Simulation summary

According to r2SCAN meta-GGA, Hf4Sb2H [P4mm, tetragonal] (ISPIN = 1) has a cell volume per atom of 18.9 A^3/atom. At the r2SCAN meta-GGA level, Fe3Co4Cu [Im-3m, cubic] shows a cell volume per atom of 11.3 A^3/atom. According to r²SCAN+rVV10, SrHf2O4F2 [Pbcn, orthorhombic] has a cell volume per atom of 13.8 A^3/atom. At the r2SCAN meta-GGA level, Ti3Nb2BSb3 [P6_3/mcm, hexagonal] shows a cell volume per atom of 17.3 A^3/atom. At the r²SCAN+rVV10 level, LiTlO [Pmmn, orthorhombic] shows a cell volume per atom of 16.3 A^3/atom. At the r2SCAN meta-GGA level, LaP3O9 [C222_1, orthorhombic] shows a cell volume per atom of 14.0 A^3/atom. When LaP3O9 (C2221) is measured, the volume is 13.90 Å³/atom (diffraction). According to DFT (PBE), Ta3MoB4 [Pmm2, orthorhombic] has a cell volume per atom of 11.1 A^3/atom. At the r²SCAN+rVV10 level, Cd2ZnI6 [Pm] (no spin) shows a cell volume per atom of 36.0 A^3/atom. According to r2SCAN meta-GGA, AgReF6 [R-3, rhombohedral] has a cell volume per atom of 15.4 A^3/atom. At the r²SCAN+U level, Ni2(AsO4)Cl [I4_1/amd, tetragonal] shows a cell volume per atom of 13.5 A^3/atom. According to r²SCAN+U, ahrensite (Fe2SiO4) has a cell volume per atom of 10.0 A^3/atom. Measurements on it find a volume of 9.98 Å³/atom (296 K, diffraction). At the r2SCAN meta-GGA level, HfO2 [P6_3/mmc, hexagonal] shows a cell volume per atom of 10.4 A^3/atom. In the lab, HfO2 (P21/c) shows a volume of 11.53 Å³/atom (diffraction). At the r2SCAN meta-GGA level, CaLa2Au3Pb3 [Imm2, orthorhombic] shows a cell volume per atom of 28.7 A^3/atom. According to r²SCAN+rVV10, Sb3O4F [P2/c, monoclinic] has a cell volume per atom of 15.9 A^3/atom. At the DFT (PBE) level, PbHfF6 [R-3, rhombohedral] shows a cell volume per atom of 14.8 A^3/atom. According to DFT (PBE), Cs3Ac2Br9 [P321, trigonal] has a cell volume per atom of 49.2 A^3/atom.